Compound	Space group	System	Method	Remark	Result	lab value
LiNbO3-type magnesium metatitanate	-	under uniaxial strain of +1% in the [11-20] direction	r2SCAN	-	static dielectric constant ε<sub>0</sub> 22	unstrained MgTiO3 (R-3): static permittivity 17 (ceramic, at 1 MHz)
rhombohedral Sr<sub>2</sub>Au<sub>3</sub>Si	R-3m, No. 166	-	optB88-vdW	-	mean atomic volume 22 Å^3/atom	-
cubic LiCdCl<sub>3</sub>	Pm-3m, No. 221	-	LDA	-	calculated electronic band gap 1.7 eV	-
ZrMoSi	Fmmm	-	LDA	-	density of electronic states g(E) within roughly 0.2 eV on either side of the Fermi level 0.759 states/eV per atom	-
orthorhombic CaGaAlSe<sub>4</sub>	Cmcm, No. 63	-	HSE06	-	calculated electronic band gap 1.9 eV	-
BaSrSn2Te4	P2/m	-	PET-OMat-S (machine-learned potential)	-	lowest q = 0 optical phonon frequency ν<sub>opt</sub> (minus sign if imaginary) 34.08 cm⁻¹	-
scheelite-type barium tungstate	I4<sub>1</sub>/a, No. 88	-	optB88-vdW	-	calculated electronic band gap 4.8 eV	-
tetragonal AlGaN<sub>2</sub>	P4/mmm, No. 123	SL with (m, n) = (3, 3)	PET-OMAD-S+D3(BJ) (machine-learned potential)	-	orientation-averaged phonon thermal conductivity at 300 K 17.88 W m-1 K-1; lattice thermal conductivity perpendicular to the c axis at 300 K 19.31 W m-1 K-1; lattice thermal conductivity in the c direction at 300 K 15.01 W m-1 K-1; directionally averaged lattice thermal conductivity at 300 K without isotope scattering 17.98 W m-1 K-1	-
trigonal Ti<sub>3</sub>S<sub>2</sub>Se<sub>4</sub>	P-3m1, No. 164	-	rVV10	-	mean atomic volume 21 Å^3/atom	-
tetragonal Y<sub>3</sub>Ir<sub>2</sub>Au	P4/mmm, No. 123	-	r2SCAN	-	phonon-limited basal-plane resistivity at 300 K 13.10 μΩ cm; phonon resistivity ρ<sub>ph</sub> parallel to c at T = 300 K 13.17 μΩ cm; electronic mean free path ℓ at 300 K 11.54 nm	-
rhombohedral Ag<sub>2</sub>InSnSb<sub>2</sub>	R3m, No. 160	-	r2SCAN	-	density of electronic states g(E) within roughly 0.2 eV on either side of the Fermi level 0.383 states/eV per atom	-
rhombohedral CoI<sub>3</sub>	R-3, No. 148	under 4.5 GPa	r²SCAN+rVV10	-	lowest q = 0 optical phonon frequency ν<sub>opt</sub> (minus sign if imaginary) 72.94 cm⁻¹	-
Al4NSb3	I-42m	-	LDA	doubtful: the gap is so narrow that the bands may be crossed or inverted	calculated min. direct gap 0.401 eV	-
Na2Pt3Te4	Fmmm	-	SCAN	doubtful: it includes the strain energy of another functional's geometry	heat of formation -0.6 eV/atom	-
tetragonal Hf<sub>2</sub>WPd	P4/mmm, No. 123	-	HSE06	-	calculated electronic band gap 0.0 eV	-
trigonal ZrAs<sub>2</sub>O<sub>6</sub>F<sub>2</sub>	P-3m1, No. 164	under 2 GPa	G0W0+BSE	-	ground-state direct-exciton binding energy 1.105 eV; BSE refractive index at 589 nm 1.756	-
tetragonal MgInAlSe<sub>4</sub>	I-4, No. 82	-	optB88-vdW	doubtful: it includes the strain energy of another functional's geometry	heat of formation -0.9 eV/atom	-
Ag2Ga2S3Te	C2	-	PET-OMat-S (machine-learned potential)	-	heat of formation -0.4 eV/atom	-
cubic SrTeF<sub>6</sub>	Fm-3m, No. 225	-	HSE06+BSE	-	ground-state direct-exciton binding energy 1.847 eV; lowest optically allowed excitonic transition energy 3.846 eV; BSE refractive index at 589 nm 1.588	-
delafossite silver indium oxide	R-3m, No. 166	under biaxial strain of -1.6% in the (11-20) plane	PET-OMAD-S (machine-learned potential)	-	total energy per atom referenced to zero strain 5.957 meV per atom; mean in-plane stress (negative in compression) -4.094 GPa	-
orthorhombic CoPt<sub>2</sub>	Immm, No. 71	fixed RhPt<sub>2</sub> cell	r²SCAN+rVV10	-	density of electronic states g(E) within roughly 0.2 eV on either side of the Fermi level 0.711 states/eV per atom; Fermi velocity averaged over the Fermi surface 4.552 10⁵ m/s; spin polarization near the Fermi level -32.76 %; highest spin moment of any atom 2.254 μB	-
Ti4IrCu	P4/mmm	-	HSE06	-	mean atomic volume 15 Å^3/atom	-
monoclinic Lu<sub>6</sub>P<sub>3</sub>TeSe<sub>2</sub>	C2/m, No. 12	-	r²SCAN+D3(BJ)	-	calculated electronic band gap 0.0 eV	-
tetragonal sodium niobium oxide (NaNbO<sub>3</sub>)	P4mm, No. 99	-	PBEsol	-	mean atomic volume 12 Å^3/atom	NaNbO3 (Pbcm): volume 11.88 Å³/atom (diffraction)